Calculated properties

zinc-blende GaP (110) (space group F-43m), 9.6 Å thick film / HSE06@PBE / valence band maximum below the vacuum level 5.75 eV [experiment: ionisation energy = 6.01 eV ((110) face)]
MoWO₆ (space group Pm), 2D form, 1L nanosheet / rev-vdW-DF2 (remark: doubtful) / valence band maximum below the vacuum level 8.40 eV
Al₂GaAs₂P (010) (space group Cm), 6.0 Å thick film / GGA-PBE / valence band maximum below the vacuum level 5.36 eV
Zn₄S₃Se (11-20) (space group P3m1), 3.8 Å thick film / LDA / valence band maximum below the vacuum level 6.37 eV
TeI, 2D form / PBE+D3 / valence band maximum below the vacuum level 5.38 eV
Al₂O₃ (11-20) (space group R3m), 9.1 Å thick film / GGA-PBEsol / valence band maximum below the vacuum level 6.74 eV
4H-SiC (10-10), H-passivated thin film, t = 10.7 Å / LDA / valence band maximum below the vacuum level 5.12 eV
Si (space group C2/m), (110) surface, 6.5 Å film, hydrogen-capped / LDA / valence band maximum below the vacuum level 5.17 eV
ZrHfP₂Cl₂, 2D form / r²SCAN / valence band maximum below the vacuum level 6.07 eV
AlTaO4 (space group I41md), (110) surface, 4.6 Å film / LAK / valence band maximum below the vacuum level 8.39 eV
In₂NP (11-20) (space group P3m1), 7.8 Å thick film / GGA-PBE / valence band maximum below the vacuum level 5.26 eV
beta-Sn₃N₄ (0001) (space group P6₃/m), 3.4 Å thick film / GGA-PBE / valence band maximum below the vacuum level 6.28 eV [experiment: Sn3N4 (Fd-3m): ionisation energy = 5.9 eV (film)]
AlBN₂, 2D form / HSE06@PBE / valence band maximum below the vacuum level 6.28 eV
BiSb₃Se₂Te₄, 2D form / GGA-PBE / valence band maximum below the vacuum level 5.10 eV
TlLuPI (space group R3m), 2D form, 3L / rev-vdW-DF2 (remark: doubtful) / valence band maximum below the vacuum level 5.52 eV
Sn₂PbBaO₆ (100) (space group I-42m), 11.7 Å thick film / GGA-PBEsol / valence band maximum below the vacuum level 5.85 eV
ZrHfS₄ (100) (space group I-4m2), 10.1 Å thick film / r²SCAN / valence band maximum below the vacuum level 6.33 eV
α-GeSe (space group Pnma), 2D form, 2L / optB86b-vdW / valence band maximum below the vacuum level 4.67 eV [experiment: GeSe (orthorhombic layered, Pnma): ionisation energy = 5.48 eV (XPS)]
ZnHg₂S₂Se (11-20) (space group P3m1), 8.3 Å thick film / r2SCAN+D3(BJ)-ATM / valence band maximum below the vacuum level 5.91 eV
PtSnSe₄ (space group C2/c), 2D form, 1L nanosheet / PBE+D3(BJ) / valence band maximum below the vacuum level 5.89 eV
half-Heusler CoZrSb (110) (space group F-43m), 8.6 Å thick film / GGA-PBE / valence band maximum below the vacuum level 3.99 eV
MgGaInO₄ (11-20) (space group R3m), 8.4 Å thick film / LDA / valence band maximum below the vacuum level 6.21 eV
Cs₂HF (11-20) (space group R-3m), 6.5 Å thick film / GGA-PBEsol / valence band maximum below the vacuum level 3.16 eV
GaInSe₂ (space group R3m), 2D form, 1L nanosheet / HSE06@PBE (remark: doubtful) / valence band maximum below the vacuum level 6.49 eV